Calculated properties

ordered Ga0.25Al0.75N (P-43m, #215), Zn_Al defect, site fraction 1/12 by PET-OMat-S+D3(BJ) (machine-learned potential) → ΔE_sub 4.04 eV
SnSi4C5 (P3m1) by GGA-PBEsol → cell length a 3.174 angstrom, unit-cell parameter c 13.05 angstrom
boron nitride (P-6m2, #187), nanosheet, 2 ML by HSE06@PBE (remark: doubtful) → IP 6.66 eV
ZrSn2 (Fddd) by GGA-PBE → volume per atom 23.0 Å^3/atom
hexagonal GST-147, Te_Sb⁰ defect (site 2 of 2), 36-atom cell, μi = μi(pure element) by r2SCAN+rVV10 → E_form 1.13 eV
Sn2CuAuNi4 (R-3m, #166), Al_Ni defect (next to 3 Au, 1 Cu, 6 Ni and 4 Sn), site fraction 1/16 by r²SCAN (remark: doubtful: it includes the strain energy of another functional's geometry) → ΔE_sub 0.23 eV
Ge4BiSb3Te10 (Pm, #6) by GGA-PBEsol (remark: doubtful: the k-mesh, or the interpolation on it, may be too coarse) → mixing enthalpy with respect to Cm Ge2Sb2Te5 and Cm Ge2Bi2Te5 1.241 meV per atom
zinc silicon nitride (R3m, #160) by PET-OMAD-S (machine-learned potential) (remark: without LO-TO splitting) → top zone-centre optical mode 1005 1/cm
selenium monosulfide (C2, #5), Se_S⁰ defect (site 2 of 2), S-rich limit, 24-atom supercell by PBEsol+D3 (remark: doubtful: it relaxed to a cell whose proportions differ from the given one's by over 8%) → E_form 0.37 eV
3R-WS2 (R3m), sheet, 1 layer by LDA+SOC → IP 5.75 eV [experimental value: WS2 (R3m): ionisation energy 5.74 eV (film, 1 layer)]
Cu3In2AlO6 (C2/m), (100) surface, 14.1 Å film by revPBE+D3(BJ) → calculated Eg^dir 0.241 eV
Sb3In2 (10-11) surface (P-3m1, #164), 7.1 Å thick film by GGA-PBE → mean nearest-neighbour distance 2.955 angstrom, slab thickness between the outermost nuclei 5.907 angstrom, shortest interatomic contact 2.802 angstrom
GeSi2C2Sn (P3m1, #156), N_C defect (next to 4 Si), site fraction 1/8 by r²SCAN → cell length a 3.575 angstrom, unit-cell parameter c 8.601 angstrom, mean dopant-site bond length (CN = 4) 2.080 angstrom, atomic volume change ΔΩ/Ω0 -0.282 %
CoP (Pnma), (001) surface, 13.7 Å film by GGA-PBEsol → near-Fermi-level density of states (DOS, window half-width ≈ 0.2 eV) 0.437 states/eV per atom
ordered GaP0.25As0.75 (0 1 0) surface (Cm, #8), 4.0 Å thick film by PET-OMAD-S+D3(BJ) (machine-learned potential) → E_surf 0.85 J/m2
YAlO3 (Imma), Zr substituting for Y, 1 in 8 by GGA-PBE → total magnetic moment per cell 0.999 μB, maximum spin magnetic moment on a single atom 0.543 μB
TaBaO3 (Pm-3m, #221), Lu_Ba defect, site fraction 1/8 by GGA-PBE → ΔE_sub 2.10 eV
AlGaInSb3 (1 0 0) surface (Imm2, #44), 11.1 Å thick film by HSE → calculated Eg^dir 1.217 eV
ZnCuSe2 (11-20) surface (R3m, #160), 7.9 Å thick film by r2SCAN+D3(BJ) → calculated band gap Eg 0.00 eV
Ni2Pt2MoTi (0 1 0) surface (Cm, #8), 6.8 Å thick film by DFT-LDA → work function Φ 4.43 eV
AlGa3In2P6 (P1, #1), Vac_Ga⁰ defect (site 3 of 3), 24 atoms per supercell by GGA-PBE → mean radial shift ⟨Δr⟩ of the defect's first neighbours (negative if inward) -0.130 angstrom, greatest distance moved by any host atom 0.257 angstrom
rock-salt titanium monocarbide (1 1 0) surface, 6.1 Å thick film by DFT-LDA → work function Φ 4.01 eV [experimental value: work function 3.7 eV ((110) face)]
Li9BiSb2 (Immm) by revPBE (remark: doubtful: it includes the strain energy of another functional's geometry) → mixing enthalpy with respect to Fm-3m Li3Sb and Fm-3m Li3Bi 1.519 meV per atom
FeMnCl4 (C2/m, #12) by rev-vdW-DF2 → enthalpy of formation -0.98 eV/atom
HfSSe (C2/m, #12) by GLLB-SC → calculated Eg^dir 1.141 eV
Ti2MoSi6 (C222) by r²SCAN → cell length a 4.684 angstrom, length of lattice vector b 8.123 angstrom, unit-cell parameter c 6.484 angstrom
alpha-cristobalite silicon dioxide (1 0 0) surface (P41212, #92), 7.6 Å thick film by r²SCAN → IP 8.28 eV [experimental value: SiO2 (amorphous): ionisation energy 9.4 eV]
Mo2WNbTa2 (Cmm2, #35), Hf_Nb defect, site fraction 1/4 by r²SCAN → ΔE_sub 0.57 eV
ordered ZnSe0.5Te0.5 (R3m, #160), Bi_Se defect, 14.3% Bi substitution by mBJ → calculated largest eigenvalue gap in the neighborhood of the Fermi level 1.315 eV, calculated energy gap between occupied and unoccupied states 0.410 eV [experimental value: undoped ZnSe0.5Te0.5 (alloy, F-43m): band gap 2.12 eV]
nickel monosilicide, thin film exposing the (001) face, ca. 8 Å thick, outermost nickel exchanged for palladium by r2SCAN+SOC → work function Φ 4.66 eV
LuAP (R32, #155) by DFT-LDA → electron effective mass 0.43 mₑ
fluorite cadmium(II) fluoride by PBEsol+D3(BJ) (remark: doubtful: it includes the strain energy of another functional's geometry) → enthalpy of formation -2.12 eV/atom [experimental value: formation enthalpy -697.1 kJ/mol (298 K)]